Calculated properties

ordered Mg0.2Cd0.4Zn0.4Te (R3m) by r2SCAN -> atomic volume 32 Å3/atom
InN by PBE -> atomic volume 16 Å3/atom; vs experiment: volume = 15.39 Å³/atom (diffraction)
B20 RuGe (P213) by PBEsol -> atomic volume 14 Å3/atom
chlorargyrite (AgCl) by PBE -> atomic volume 22 Å3/atom; vs experiment: volume = 21.33 Å³/atom (diffraction)
AlIn3N4 (Pm-3m) by PBE+D3 -> atomic volume 12 Å3/atom
ordered PbS0.5Se0.5 (R-3m) by PBE -> atomic volume 28 Å3/atom
SnPb2SiO8 (P2) by SevenNet-l3i5 (machine-learned potential) -> atomic volume 12 Å3/atom
Mo2AlN3 (R32) by PET-OMat-S (machine-learned potential) -> atomic volume 10 Å3/atom
ilmenite-type CdSnO3 by PBEsol -> atomic volume 13 Å3/atom
AlB2-type ZrB2 (P6/mmm) by PET-MAD-S 1.6 (machine-learned potential) -> atomic volume 10 Å3/atom; vs experiment: volume = 10.18 Å³/atom (diffraction)
LuBiV2O8 (I-4) by MACE-MPA-0+D3(BJ) (machine-learned potential) -> atomic volume 12 Å3/atom
Sc2TiSiO7 (Cm) by PBEsol -> atomic volume 12 Å3/atom